PBEsol gives CaLaAsTe (R3m) (remark: without LO-TO splitting) an ω_max(Γ) of 203 1/cm.

PET-OMat-S+D3(BJ) (machine-learned potential) predicts that Sb₂Se₂Te (R3m) (-3% uniaxial strain along [0001]) (remark: without LO-TO splitting) has an ω_max(Γ) of 183 1/cm.

HSE06 gives Li₂CuAs (P6₃/mmc) a ΔEf of -0.63 eV atom⁻¹.

r²SCAN gives Ir₃In (Pm3̄m) (on the lattice of Pt3In) a mean nearest-neighbour distance of 2.838 Å and a mean Ir-site bond distance (CN = 12) of 2.838 Å.

GW (G0W0@r2SCAN) gives PdHgF6 (R-3) (on the lattice of NiHgF6) a calculated band gap of 4.22 eV.

HISS predicts that Nb2W5 (R-3m) has a calculated band gap of 0.00 eV.

PBEsol gives Nb₃CrC₄ (Pm3̄m) a bulk modulus of 304 GPa.

HSE06 gives MnAlTe (F4̄3m) (remark: not the ground state) a near-Fermi-level density of states (DOS, window half-width ≈ 0.2 eV) of 0.657 states/eV per atom, a spin polarisation of the electronic states near the Fermi level of -23.69 % and a highest spin moment of any atom of 4.598 Bohr magnetons.

LDA gives HfFeIrZn (F4̄3m) a near-Fermi-level density of states (DOS, window half-width ≈ 0.2 eV) of 1.079 states/eV per atom, an average band velocity magnitude at EF of 2.246 10⁵ m/s, a spin polarisation of the electronic states near the Fermi level of -64.77 %, a modulus of rigidity (Hill average) of 74.78 GPa, a modulus of elasticity (Hill average) of 201.2 GPa and an elastic constant C11 of 278.2 GPa.

vdW-DF2 gives Ba₂ScAsS₅O (I4mm) a ΔEf of -1.79 eV atom⁻¹.

TM gives TiAgB (Cmcm) (-1.2% biaxial strain in the (100) plane) (remark: doubtful) a strain energy of 3.027 meV per atom.

MACE-MPA-0 (machine-learned potential) gives BaMg₂Au (R3m) a modulus of rigidity (Hill average) of 13.50 GPa, a modulus of elasticity (Hill average) of 34.81 GPa, an elastic constant C11 of 55.22 GPa, an elastic constant C12 of 26.89 GPa, an elastic constant C13 of 13.89 GPa and an elastic constant C33 of 37.26 GPa.

DD-RSH-CAM+SOC gives Li2AgBiI6 (R3) a calculated band gap of 2.84 eV.

HSEsol predicts that Mn2CoZn (P4mm) has a calculated band gap of 0.00 eV.

HSE06 predicts that HfSe (P6̄m2) (on the lattice of TiSe) has a calculated band gap of 0.00 eV.

r²SCAN predicts that Cd3MgSe4 (I-42m) (remark: without LO-TO splitting) has an ω_max(Γ) of 279 1/cm.

HSE06 predicts that Ti4ZrV3C4 (R3m) has a calculated band gap of 0.00 eV.

r²SCAN gives RhInO₄ (P2₁/c) a ΔEf of -1.10 eV atom⁻¹.

r²SCAN predicts that LaPd₃Au₂ (P6/mmm) has a calculated density of 12.11 g cm⁻³, a mean nearest-neighbour distance of 2.812 Å and an average distance between La and its 18 nearest neighbours of 3.419 Å.

GFN1-xTB (tight binding) gives wurtzite GaP (P6₃mc) (+0.5% biaxial strain in the (11-20) plane) a volume per atom of 22.7 Å^3/atom. When unstrained GaP (F-43m) is measured, the volume is 20.24 Å³/atom (diffraction).

PET-MAD-S 1.6 (machine-learned potential) predicts that Ta₇Pt (I4/mmm) has a lowest q = 0 optical phonon frequency ν_opt (minus sign if imaginary) of 99.28 1/cm.

r²SCAN predicts that KAgZn₃O₄ (Cm) (+2.4% biaxial strain in the (010) plane, other dimensions held) (remark: without LO-TO splitting) has an ω_max(Γ) of 565 1/cm.

r2SCAN+D3(BJ) predicts that Cu2ZnSiS4 (Pc) (-1.2% biaxial strain in the (100) plane) has a strain energy of 2.280 meV per atom and an average in-plane normal stress (+ tensile, − compressive) of -1.740 GPa.

PET-OMat-S (machine-learned potential) gives fluorite-type SrCl₂ a volume per atom of 29.1 Å^3/atom. As measured, it has a volume of 28.30 Å³/atom (diffraction).

r²SCAN predicts that Zr4AuGaN2 (P-6m2) has a phonon-limited in-plane resistivity ρab at room temperature of 30.34 μΩ cm, a ρph(300 K) along c of 104.0 μΩ cm, an EPC constant λ of 0.460 and an electron mean free path at room temperature of 5.282 nm.

WC gives SrGeF₆ (Fm3̄m) a ΔEf of -3.07 eV atom⁻¹.

HSE06+D3(BJ) gives ZrVI6 (P-31m) (at 8 GPa) (remark: not the ground state) a calculated band gap of 0.79 eV.

PET-MAD-S 1.6 (machine-learned potential) predicts that CsRbAg2S2 (P4mm) has a lowest q = 0 optical phonon frequency ν_opt (minus sign if imaginary) of 51.61 1/cm.

PET-OMat-S (machine-learned potential) predicts that Ta₂WNb₂C₅ (P3m1) has a modulus of rigidity (Hill average) of 134.1 GPa, a modulus of elasticity (Hill average) of 348.8 GPa, an elastic constant C11 of 489.1 GPa, an elastic constant C12 of 186.1 GPa, an elastic constant C13 of 157.2 GPa and an elastic constant C33 of 660.2 GPa.

PBEsol gives Nb₄VMo (P3̄m1) a lowest q = 0 optical phonon frequency ν_opt (minus sign if imaginary) of 143.7 1/cm, a phonon-limited in-plane resistivity ρab at room temperature of 21.52 μΩ cm, a ρph(300 K) along c of 20.61 μΩ cm, an EPC constant λ of 0.898 and an electron mean free path at room temperature of 3.118 nm.

HISS gives Ca3VO4 (Cmmm) (remark: not the ground state; doubtful) a harmonic average of the effective mass of holes over crystal directions of 7.948 m_0.

r²SCAN predicts that Hf₂ZrN₂ (C2/m) has a near-Fermi-level density of states (DOS, window half-width ≈ 0.4 eV) of 0.350 states/eV per atom.